Computed values

Crystal  Symmetry  Case  Theory  Remark  Result  observed
hexagonal tungsten carbide  -  +1.5% uniaxial strain parallel to [11-20]  HSE12s  -  volume per atom 10.3 Å^3/atom  unstrained WC (P-6m2): volume 10.38 Å³/atom (300 K, diffraction)
In2AlPN4  Pm  on the lattice of In2AlBN4  DFT (PBEsol)  -  mean density of states in a window of roughly ±0.2 eV centred on EF 0.186 states/eV per atom  -
triclinic C11H15CuCl2N2O2  P1  under an applied pressure of 4 GPa  rVV10  doubtful: the cell isn't fully relaxed  volume per atom 8.4 Å^3/atom  -
tetragonal C4H12Cl2CoN20  P4nc  under an applied pressure of 8 GPa  PET-OMat-S (machine-learned potential)  without LO-TO splitting  maximum zone-center phonon frequency (no LO-TO splitting) 3500 1/cm  -
orthorhombic Sr2AuSn  Amm2  -  r2SCAN+SOC  -  volume per atom 32.6 Å^3/atom  -
monoclinic NiAg3Cu4  P2/m  -  DFT (r2SCAN)  -  volume per atom 13.5 Å^3/atom  -
A15 V3Sn  -  biaxially strained by -1.5% in the (111) plane, cell otherwise fixed  DFT (PBEsol)  -  energy difference ΔE with respect to the unstrained lattice 7.646 meV/atom; half-trace of the in-plane stress tensor (compression negative) -5.737 GPa  -
Fe3Zn  Fm-3m  -  DFT (PBEsol)  -  calculated density 8.415 g cm⁻³; mean nearest-neighbour distance 2.462 Å; unit-cell edge length a 5.686 Å; Zn-site bond length averaged over the 8 nearest neighbours 2.462 Å  -
cubic Sr2HfFeO6  Fm-3m  -  rMS-RPBEl  -  volume per atom 12.4 Å^3/atom  -
Al5Sn3  P4/mmm  -  DFT (r2SCAN)  -  calculated density 4.997 g cm⁻³; mean nearest-neighbour distance 2.945 Å; unit-cell edge length a 3.175 Å; unit cell dimension c 16.19 Å; Al-site bond length averaged over the 12 nearest neighbours 3.045 Å  -
cubic Na3AuTe2  I4132  -  DFT (r2SCAN)  -  volume per atom 30.4 Å^3/atom  -
rhombohedral VMn2GaO6  R3  -  OFR2  -  computed electronic band gap 0.00 eV  -
zeta′-Au5Sn  -  (0001) in-plane biaxial strain of +3%  DFT (PBEsol)  -  volume per atom 18.3 Å^3/atom  unstrained Au5Sn (R32): volume 17.88 Å³/atom (diffraction)
CaGe2S3  P-3m1  -  OFR2  -  electron band mass 0.25 mₑ  -
monoclinic Co3CuNi4  Cm  (001) in-plane biaxial strain of -3%  DFT (PBEsol)  -  volume per atom 10.1 Å^3/atom  -
monoclinic AgSeO3  P21/m  -  DFT (r2SCAN)  doubtful  electron band mass 1.96 mₑ  -
cubic magnesium orthogermanate  Fd-3m  -  DFT (PBEsol)  -  frequency of the lowest Γ-point optical mode (negative values denote imaginary frequencies) 204.2 1/cm; mean electronic dielectric constant ε∞ 3.380; polarization-averaged long-wavelength refractive index 1.839; birefringence (ne − no) 0.000  refractive index 1.768 (spinel, at 589 nm)
HgZnSi2O6  P3m1  -  OFR2  -  589 nm reflectivity 16.51 %; 589 nm refractive index 2.326; optical extinction coefficient at a wavelength of 589 nm 0.286; 193 nm refractive index 1.872; optical extinction coefficient at a wavelength of 193 nm 0.946  -
Nb4Mo3Ru2  P-3m1  -  DFT (LDA)  -  mean density of states in a window of roughly ±0.2 eV centred on EF 0.664 states/eV per atom  -
monoclinic TiSn3SSe7  Pm  -  r2SCAN+D3(BJ)  -  calculated density 5.495 g cm⁻³; mean nearest-neighbour distance 2.621 Å; unit-cell edge length a 6.556 Å; unit cell dimension b 3.748 Å; unit cell dimension c 12.34 Å; β angle of the conventional unit cell 99.85 degrees  -
CsRbK2Sr4Bi4  I4mm  -0.8% biaxial strain in the (001) plane  DFT (PBEsol)  -  volume per atom 45.7 Å^3/atom  -
tetragonal silicon disulfide  I-42d  under an applied pressure of 1.5 GPa  hybrid DFT (HSE06)  -  unit-cell edge length a 5.452 Å; unit cell dimension c 8.672 Å; calculated density 2.376 g cm⁻³; mean nearest-neighbour distance 2.128 Å; shortest bond length from S to its first coordination sphere 2.128 Å; maximum distance from S to its first-shell neighbors 2.128 Å  SiS2 (I-42d) at ambient pressure: a = 5.42, c = 8.718 Å (diffraction); SiS2 (Ibam) at ambient pressure: density 2 g/cm³
tetragonal Mn2Al  I4/mmm  (110) in-plane biaxial strain of -1%  DFT (r2SCAN)  -  mean density of states in a window of roughly ±0.2 eV centred on EF 0.910 states/eV per atom; mean Fermi speed 2.307 10⁵ m/s; energy difference ΔE with respect to the unstrained lattice 3.313 meV/atom; half-trace of the in-plane stress tensor (compression negative) -4.878 GPa  -
monoclinic HfZrTa4Mo2C6  Pm  (010) in-plane biaxial strain of -0.75%  DFT (r2SCAN)  -  mean density of states in a window of roughly ±0.4 eV centred on EF 0.258 states/eV per atom; energy difference ΔE with respect to the unstrained lattice 2.516 meV/atom; half-trace of the in-plane stress tensor (compression negative) -4.349 GPa  -
Sr2CuWO6  I4/m  -0.75% biaxial strain in the (100) plane  DFT (PBEsol)  -  volume per atom 12.2 Å^3/atom  unstrained Sr2CuWO6 (I4/m): volume 12.32 Å³/atom (diffraction)
HfSn3S8  P3m1  on the lattice of TiSn3S8  rev-vdW-DF2  -  computed electronic band gap 0.99 eV  -
tetragonal La2Ru2PbSi  P4mm  -  hybrid DFT (HSE06)  -  volume per atom 23.6 Å^3/atom  -
monoclinic Co2CuPtTi2Si6  Pm  -  DFT (r2SCAN)  doubtful: the cell's symmetry or starting geometry may have kept it from a lower structure  volume per atom 14.9 Å^3/atom  -
orthorhombic Mn3Co4Ge  Cmmm  -  DFT (r2SCAN)  -  net magnetic moment μ 1.67 μB/atom  -
monoclinic SrCaAgMg  Cm  -  hybrid DFT (HSE06)  -  computed electronic band gap 0.00 eV  -
rhombohedral CaCu4As2  R-3m  -  DFT (PBEsol)  -  computed electronic band gap 0.00 eV  -
tetragonal Ba2SnGeO6  P4/mmm  -  MACE-MPA-0 (machine-learned potential)  -  Voigt–Reuss–Hill shear modulus 88.82 GPa; polycrystalline Young's modulus (Hill) 218.8 GPa; elastic constant C11 234.5 GPa; elastic constant C12 86.37 GPa; elastic constant C13 85.05 GPa; elastic constant C33 242.2 GPa  -